Crystal	Symmetry	Case	Functional	Remark	Result	lab value
Ga4AlBN6	R3	at 6 GPa	PBEsol	-	volume 9.9 Å³/atom	-
Rb2Cu2OSe	Amm2	-	r2SCAN+D3(BJ)	without LO-TO splitting	highest zone-center phonon 606 cm-1	-
NiSi2	Fm-3m	+0.75% biaxial strain in the (110) plane	r²SCAN	-	volume 13.1 Å³/atom	unstrained NiSi2 (Fm-3m): volume 13.17 Å³/atom (diffraction)
MgLa2HfO6	R3	-	MACE-MPA-0 (machine-learned potential)	-	formation energy -3.51 eV/atom	-
Cu2SnTe3	Imm2	+2% biaxial strain in the (010) plane	HSE12s	-	energy relative to the unstrained cell 6.565 meV/atom; mean in-plane stress, positive in tension 1.755 GPa	-
Sr5AsP7	Cm	-	ωB97X	-	theoretical band gap 6.20 eV	-
cubic barium zirconate	Pm-3m	+2% uniaxial strain along [001], other dimensions held	PBEsol	without LO-TO splitting	highest zone-center phonon 498 cm-1	unstrained BaZrO3 (cubic perovskite, Pm-3m): highest zone-centre phonon 516 cm⁻¹ (single crystal, infrared reflectivity with Kramers-Kronig analysis)
Na2TeO4	I4/mmm	-	LDA	doubtful: it includes the strain energy of another functional's geometry	formation energy -1.64 eV/atom	Na2TeO4 (phase not stated): formation enthalpy -313 kcal/mol, or -1.94 eV/atom (298 K)